{"formula": "K2O", "sg": "P42/mnm", "xc": "PET-OMAD-S (machine-learned potential)", "G_VRH [GPa]": 12.97, "Hill-averaged Young's modulus [GPa]": 33.31, "elastic stiffness coefficient c11 [GPa]": 33.16, "elastic stiffness coefficient c12 [GPa]": 25.68, "elastic stiffness coefficient c13 [GPa]": 13.42, "elastic stiffness coefficient c33 [GPa]": 61.99}
{"formula": "Pt2Cu5Ni", "sg": "I4/mmm", "xc": "MACE-MPA-0 (machine-learned potential)", "G_VRH [GPa]": 59.69, "Hill-averaged Young's modulus [GPa]": 159.1, "Γ-point frequency of the computational cell's topmost phonon branch [cm⁻¹]": 238.1, "ΔH_mix relative to PtNi3 (Pm-3m) and PtCu3 (Pm-3m) [meV atom⁻¹]": 20.83, "Poisson's ratio (Voigt–Reuss–Hill average)": 0.333, "aggregate compressional wave velocity VP [km s⁻¹]": 4.381}
{"formula": "ordered AlI0.5Cl0.5Br2", "sg": "P1", "xc": "rev-vdW-DF2", "mh* (harmonic average over directions) [m_e]": 1.240}
{"formula": "PdNiP", "sg": "P-62m", "case": "at the lattice parameters of PdNiAs", "xc": "DFT (r2SCAN)", "remark": "without LO-TO splitting", "top zone-centre optical mode [cm⁻¹]": 294}
{"formula": "ordered Hg0.5Zn0.5S", "sg": "Pmn21", "xc": "r2SCAN+SOC", "remark": "doubtful", "mh* (harmonic average over directions) [m_e]": 0.315}
{"formula": "K2NiF4-type Ca2SiO4", "sg": "I4/mmm", "case": "+1% biaxial strain in the (100) plane", "xc": "DFT (r2SCAN)", "volume per atom [Å³/atom]": 10.7, "measured": "unstrained Ca2SiO4 (P21/c): volume = 12.24 Å³/atom (diffraction)"}
{"formula": "ordered ScZn0.75Mg0.25", "sg": "R-3m", "case": "at the lattice parameters of Sc4Zn3Al", "xc": "DFT (PBEsol)", "ρph(300 K) in the ab plane [μΩ-cm]": 41.47, "c-axis electron-phonon resistivity at 300 K [μΩ-cm]": 39.57, "λe-ph": 0.277, "electronic mean free path at T = 300 K [nm]": 3.947}
{"formula": "GeSn10C", "sg": "P3m1", "xc": "r2SCAN+SOC", "volume per atom [Å³/atom]": 31.0}
{"formula": "ordered BaGe0.5Si0.5N2", "sg": "I-4", "xc": "RPA@r2SCAN", "formation energy [eV/atom]": -0.88}
{"formula": "Ba2CdC3N6", "sg": "C2/m", "xc": "PET-OMAD-S (machine-learned potential)", "Γ-point frequency of the computational cell's topmost phonon branch [cm⁻¹]": 1995}
{"formula": "Rh2ZnIn", "sg": "P4/mmm", "xc": "AM05", "calculated electronic band gap [eV]": 0.00}
{"formula": "Li5Ag3", "sg": "Cmmm", "xc": "PET-OMat-S (machine-learned potential)", "remark": "doubtful: it relaxed to a cell whose proportions differ from the given one's by over 8%", "formation energy [eV/atom]": -0.20}
{"formula": "hexagonal titanium diboride", "case": "uniaxially strained by -2.25% along [11-20]", "xc": "CHGNet 0.3.0 (machine-learned potential)", "volume per atom [Å³/atom]": 8.5, "measured": "unstrained TiB2 (P6/mmm): volume = 8.55 Å³/atom (diffraction)"}
{"formula": "Sr3CaN2Br2", "sg": "R-3m", "xc": "optB88-vdW", "calculated direct band gap [eV]": 1.228}
{"formula": "LiRhO2", "sg": "R3m", "xc": "DFT (PBEsol)", "volume per atom [Å³/atom]": 9.8}
{"formula": "NiRhF6", "sg": "R-3", "case": "-1.2% biaxial strain in the (0001) plane", "xc": "hybrid DFT (HSE06)", "calculated electronic band gap [eV]": 2.00}